First-principles data

trigonal SiGe in P-3m1, trigonal was studied in PBEsol, where its elastic constant C44 equals 42.97 GPa, its Poisson's ratio (Hill average) equals 0.232, its Vickers hardness (empirical estimate) equals 8.008 GPa, its longitudinal speed of sound in a polycrystal equals 6.214 km/s, its transverse speed of sound in a polycrystal equals 3.673 km/s and its elastic Debye temperature equals 437.2 K.
OsO2 in P42/mnm was studied in PBE, where its volume equals 11.0 Å³/atom. Experimentally, OsO2 (P42/mnm) has a volume of 10.75 Å³/atom (diffraction).
β-SnTe (1.5 GPa) was studied in r2SCAN+SOC, where its volume equals 31.3 Å³/atom. Experimentally, SnTe (Fm-3m) at ambient pressure has a volume of 31.55 Å³/atom (diffraction).
Within PBEsol, rhombohedral CaCN2 in R-3m, rhombohedral (2 GPa) is found to have a lattice constant a of 3.608 Å, a lattice constant c of 14.75 Å, a density of 2.400 g/cm³, a mean distance to the nearest neighbour of 1.529 Å, a shortest distance from C to its first shell of neighbours of 1.233 Å and a longest distance from C to its first shell of neighbours of 1.233 Å. Experimentally, CaCN2 (F5_1 type, R-3m) at ambient pressure has a = 3.68, c = 14.88 Å. Experimentally, CaCN2 (hexagonal, R-3m) at ambient pressure has a density of 2.29 g/cm³ (298 K).
Within PBEsol, rock salt SrS (+1.5% (001) biaxial strain) is found to have a hole mass (harmonic mean over directions) of 0.510 m_e, a shear modulus (Hill average) of 32.85 GPa, a Young's modulus (Hill average) of 80.12 GPa, an energy relative to the unstrained cell of 4.657 meV/atom and a mean in-plane stress, positive in tension of 1.841 GPa.
Within PBEsol, TaCuNiAl in P4mm is found to have a lowest optical phonon at the zone centre (negative if imaginary) of 137.8 cm⁻¹, a resistivity from phonons at 300 K (in the basal plane) of 17.17 μΩ cm, a resistivity from phonons at 300 K (along c) of 23.43 μΩ cm, an electron-phonon coupling constant λ of 0.618 and an electrons' mean free path at 300 K of 5.342 nm.
cubic Sc4NiPd3Sb4 in P-43m, cubic was studied in PBEsol, where its bulk modulus equals 112 GPa.
Within r2SCAN, Cu2Al3 in P-3m1 is found to have a volume of 14.6 Å³/atom.
Within PBEsol, rock-salt NaBr in Fm-3m is found to have a mean electron mass of 0.31 m_e.
Within PBEsol, PbTiO3 in P4mm (+1% biaxial strain in the (001) plane) is found to have a lowest optical phonon at the zone centre (negative if imaginary) of 74.00 cm⁻¹, a mean lattice thermal conductivity at 300 K of 3.745 W/(m K), a lattice thermal conductivity across the c axis at 300 K of 4.332 W/(m K) and a mean lattice thermal conductivity at 300 K with a single isotope of each element of 3.753 W/(m K). In experiments on unstrained PbTiO3 (P4mm), the thermal conductivity is 2 W/(m K) (single crystal).
Within PET-OMAD-S (machine-learned potential), cristobalite-type BPO4 in I-4 (remark: without LO-TO splitting) is found to have a top optical phonon of 1090 cm-1.
Hg4Se3S in P-43m was studied in PBEsol, where its transverse speed of sound in a polycrystal equals 1.343 km/s and its elastic Debye temperature equals 148.4 K.